Computed values

Nb4Fe4Si7 in I4/mmm; r2SCAN; magnetic moment per atom: 0.00 μB per atom
Sc6ZnIn5 in Cmmm; r2SCAN; magnetic moment per atom: 0.00 μB per atom
Cr2Rh2N in R-3m; r2SCAN; magnetic moment per atom: 0.00 μB per atom
CrMnAs2 in Pnnm; r2SCAN; magnetic moment per atom: 1.68 μB per atom
TaVMoIr in F-43m; r2SCAN; magnetic moment per atom: 0.18 μB per atom
Ti6MnSe2 in P-62m; r2SCAN; magnetic moment per atom: 0.27 μB per atom
FeNiPt in C2; r2SCAN; magnetic moment per atom: 1.39 μB per atom
BaNiCu in P21/m; r²SCAN+rVV10; magnetic moment per atom: 0.00 μB per atom
FePd2 in P-3m1; r2SCAN; magnetic moment per atom: 1.27 μB per atom
CsRb2PuCl5 in Immm; r²SCAN+U; magnetic moment per atom: 0.67 μB per atom
La2TaVN5 in P21; r2SCAN; magnetic moment per atom: 0.00 μB per atom
SrEuCd2Sn2 in P3m1; r2SCAN; magnetic moment per atom: 0.00 μB per atom
FePt6Cu in P4/mmm; r2SCAN; magnetic moment per atom: 0.58 μB per atom; vs expt.: FePt6Cu (alloy, Pm-3m): saturation moment per atom = 0.5125 μB (5 K, SQUID magnetization at 5 T)
FeSbO2Br in P21; r²SCAN+U+rVV10; magnetic moment per atom: 0.00 μB per atom
K2ScU3O11 in C2/c; r²SCAN+U; magnetic moment per atom: 0.00 μB per atom
Ag5RhBr12 in C2/m; r²SCAN+rVV10; magnetic moment per atom: 0.22 μB per atom
NiRu in Pmmn; r2SCAN; magnetic moment per atom: 0.00 μB per atom
NiRuPt6 in C2/m; r2SCAN; magnetic moment per atom: 0.55 μB per atom
K2MgUS4 in P2/m; r²SCAN+rVV10; magnetic moment per atom: 0.25 μB per atom
Ag2Pd2RhO6 in C2/m; r2SCAN; magnetic moment per atom: 0.00 μB per atom
MnRh3In2 in P-3m1; r2SCAN; magnetic moment per atom: 0.79 μB per atom
TlCuPaSe3 in Cmcm; r²SCAN+rVV10; magnetic moment per atom: 0.00 μB per atom
CeHICl in P63mc; r²SCAN+rVV10; magnetic moment per atom: 0.25 μB per atom
CaMgPuN3 in P21/m; r2SCAN; magnetic moment per atom: 0.50 μB per atom
Na3Y2NpSe6 in C2/m; r²SCAN+rVV10; magnetic moment per atom: 0.00 μB per atom
Nb2FeP in P21/m; r2SCAN; magnetic moment per atom: 0.00 μB per atom
K2CuPd3F12 in C2/m; r²SCAN+U; magnetic moment per atom: 0.00 μB per atom
CeCr2Si2C in P4/mmm; r2SCAN; magnetic moment per atom: 0.61 μB per atom
KPtCl6 in C2/c; r²SCAN+rVV10; magnetic moment per atom: 0.10 μB per atom
Cd3InCr8S16 in R3m; r2SCAN; magnetic moment per atom: 0.88 μB per atom
Li2WSi2O7 in P-1; r²SCAN+U; magnetic moment per atom: 0.00 μB per atom
CeAgBr4 in P2/m; r²SCAN+rVV10; magnetic moment per atom: 0.17 μB per atom